DFT results

Within HSE, ScGeTe3 [R-3, No. 148] is found to have a calculated band gap of 1.10 eV.
La3InO6 [Cmc21] was studied in TASK, where its calculated band gap equals 4.30 eV.
ZnV2Si21O48 [C2, No. 5] was studied in HSE, where its calculated band gap equals 3.94 eV.
Within HSE06+D3, In2SiTe [I-42d, No. 122] is found to have a calculated band gap of 1.27 eV.
CdS [P63/mmc, No. 194] was studied in r2SCAN+rVV10, where its calculated band gap equals 1.44 eV. In the lab, CdS (phase not stated) shows a band gap of 2.42 eV (direct, bulk).
Within r2SCAN+rVV10, CsNi27Ge9Te18 [R3m, No. 160] is found to have a calculated band gap of 0.00 eV.
CaBiAlTiO6 [R3] (start: r²SCAN) was studied in GW (G0W0 from r2SCAN), where its calculated band gap equals 4.81 eV.
IrAlSi [Cmce, No. 64] was studied in HSE, where its calculated band gap equals 0.25 eV.
Within r2SCANh, IrTa7Nb7ReO40 [Cm] is found to have a calculated band gap of 2.07 eV.
Within HSEsol, Pr2ZnO4 [P42/ncm, No. 138] (remark: 4f levels left out) is found to have a calculated band gap of 2.79 eV.
Within HSE, SmTiO2N [Pmc21, No. 26] (remark: 4f levels left out) is found to have a calculated band gap of 2.72 eV.
CaGeO3 [I41/a] was studied in HSE, where its calculated band gap equals 4.62 eV.
TaVS4 [Pmc21, No. 26] was studied in r2SCAN+rVV10, where its calculated band gap equals 0.00 eV.
Within r²SCAN, Cu4S3 [P21212] is found to have a calculated band gap of 0.00 eV.
Within r2SCAN+rVV10, AgMgPS4 [Pna21, No. 33] is found to have a calculated band gap of 2.61 eV.
Within HSE, CdZn3Te4 [P-43m] is found to have a calculated band gap of 2.04 eV.
Within HSE, HfTiO4 [Pca21, No. 29] is found to have a calculated band gap of 4.63 eV. Experiment gives HfTiO4 (orthorhombic, Pbcn) an optical gap of 3.42 eV (nanostructure, nanocrystalline sputtered film, allowed indirect transition, optical transmission).
NaLiZnTe2 [P3m1] was studied in HSE, where its calculated band gap equals 1.78 eV.
RbGeBr3 [R3c, No. 161] was studied in HSE06+D3, where its calculated band gap equals 1.54 eV. When RbGeBr3 (perovskite) is measured, the band gap is 2.74 eV.
MnNbO5 [P4/n, No. 85] was studied in HSE, where its calculated band gap equals 2.72 eV.
Ba2Sb2O7 [Imma, No. 74] was studied in HSE, where its calculated band gap equals 2.86 eV.
delafossite CuCoO2 [R-3m, No. 166] was studied in HSE, where its calculated band gap equals 2.45 eV.
AcCuAs2 [P21/m, No. 11] was studied in r2SCAN+rVV10, where its calculated band gap equals 0.00 eV.
Within r2SCAN0, Sr7MgPt8F48 [R-3, No. 148] is found to have a calculated band gap of 6.04 eV.
Within r²SCAN, NdInO3 [R3c, No. 161] (remark: 4f levels left out) is found to have a calculated band gap of 3.34 eV. When NdInO3 (orthorhombic perovskite, Pnma) is measured, the band gap is 4.13 eV (ceramic, diffuse reflectance spectroscopy).
LiWP [P4/nmm] was studied in r²SCAN, where its calculated band gap equals 0.00 eV.
SrIn2I8 [C2/m, No. 12] was studied in HSE, where its calculated band gap equals 2.58 eV.
Within r2SCAN+rVV10, HfSn2S6 [P-31m, No. 162] is found to have a calculated band gap of 0.95 eV.
Within HSE, CsLa2CuSe4 [Cmcm, No. 63] is found to have a calculated band gap of 1.79 eV.
Within HSE, La4Mn3O12 [C2/m, No. 12] is found to have a calculated band gap of 3.54 eV.
Within HSE, Cd3Zn4Al4Se12 [P1, No. 1] is found to have a calculated band gap of 2.74 eV.
Within HSE, Ba2(SO4)2·H2O [P21/m] is found to have a calculated band gap of 7.42 eV.